Task: estimate the r2SCAN meta-GGA result for V11Co3 [P6/mmm].
Answer: V/N 12.6 Å^3/atom

Task: estimate the r2SCAN meta-GGA result for tetragonal Sc2Ge [#139].
Answer: V/N 22.8 Å^3/atom

Q: What does r2SCAN meta-GGA give for cubic germanium(II) bromide [#227]?
A: The V/N is 30.8 Å^3/atom.
Experimentally, GeBr2 (P21/c) has a volume of 30.49 Å³/atom (diffraction).

Task: estimate the r2SCAN+rVV10 result for rhombohedral copper(I) borate [#155].
Answer: V/N 10.1 Å^3/atom

Q: What does r2SCAN meta-GGA give for PdVSe4 [R-3m]?
A: The V/N is 22.8 Å^3/atom.

Q: What does r2SCAN+rVV10 give for Ga2Se [P-3m1]?
A: The V/N is 22.9 Å^3/atom.

Task: estimate the r2SCAN+rVV10 result for triclinic CuPt3CrS5 [#2].
Answer: V/N 17.6 Å^3/atom

Q: What does DFT (PBEsol) give for monoclinic NiPd3Au7 [#8]?
A: The V/N is 15.7 Å^3/atom.

Q: What does r2SCAN+U give for tetragonal BaYNiO4 [#129]?
A: The V/N is 13.6 Å^3/atom.

Task: estimate the r2SCAN+U result for NaMn2O4 [Pnma].
Answer: V/N 10.1 Å^3/atom

Task: estimate the r2SCAN meta-GGA result for L12 CoNi3 [Pm-3m].
Answer: V/N 10.6 Å^3/atom

Q: What does r2SCAN meta-GGA give for trigonal CaMg2P2 [#164]?
A: The V/N is 21.5 Å^3/atom.

Q: What does r2SCAN meta-GGA give for rhombohedral Y6B [#166]?
A: The V/N is 28.6 Å^3/atom.

Q: What does r2SCAN+rVV10 give for monoclinic BiPd2ZrS6 [#6]?
A: The V/N is 21.7 Å^3/atom.

Task: estimate the r2SCAN+rVV10 result for cubic Y4CoPd3Sb4 [#215].
Answer: V/N 22.9 Å^3/atom

Task: estimate the r2SCAN meta-GGA result for Fe3Ni24Ge5 [Pm-3m].
Answer: V/N 11.0 Å^3/atom

Task: estimate the r2SCAN meta-GGA result for tetragonal K3SrF5 [#129].
Answer: V/N 18.2 Å^3/atom

Task: estimate the r2SCAN meta-GGA result for hexagonal Mn3Co2Ge5 [#191].
Answer: V/N 14.5 Å^3/atom

Task: estimate the r2SCAN meta-GGA result for rhombohedral Th3Mo2Os5 [#166].
Answer: V/N 18.8 Å^3/atom

Q: What does r2SCAN+rVV10 give for monoclinic RbCO2N4 [#15]?
A: The V/N is 13.6 Å^3/atom.
In experiments on it, the volume is 13.92 Å³/atom (153 K, diffraction).

Task: estimate the r2SCAN meta-GGA result for orthorhombic Ca2LaGaS5 [#36].
Answer: V/N 22.8 Å^3/atom

Q: What does r2SCAN+U+rVV10 give for triclinic InCrBr7 [#2]?
A: The V/N is 29.0 Å^3/atom.

Q: What does r2SCAN meta-GGA give for cubic CoPdCu6 [#225]?
A: The V/N is 12.0 Å^3/atom.

Task: estimate the r2SCAN meta-GGA result for orthorhombic CoPtAl [#63].
Answer: V/N 13.5 Å^3/atom

Q: What does r2SCAN+U give for NaV(SO4)F2 [Pccn]?
A: The V/N is 13.4 Å^3/atom.

Task: estimate the r2SCANh result for rhombohedral Ba3Sm4O9 [#167].
Answer: V/N 18.1 Å^3/atom

Q: What does r2SCAN meta-GGA give for Ca3MoO5 [C2/m]?
A: The V/N is 13.8 Å^3/atom.

Q: What does r2SCAN meta-GGA give for rhombohedral Ti5VCrBi [#160]?
A: The V/N is 17.1 Å^3/atom.

Task: estimate the r2SCAN+rVV10 result for monoclinic ZrSiSe4 [#14].
Answer: V/N 26.0 Å^3/atom

Q: What does r2SCAN+rVV10 give for Mg4InPSe4 [P63mc]?
A: The V/N is 26.0 Å^3/atom.

Task: estimate the r2SCAN meta-GGA result for orthorhombic Sr3SnOSe4 [#26].
Answer: V/N 27.2 Å^3/atom

Q: What does r2SCAN meta-GGA give for cubic Sc6InGaB2 [#225]?
A: The V/N is 20.1 Å^3/atom.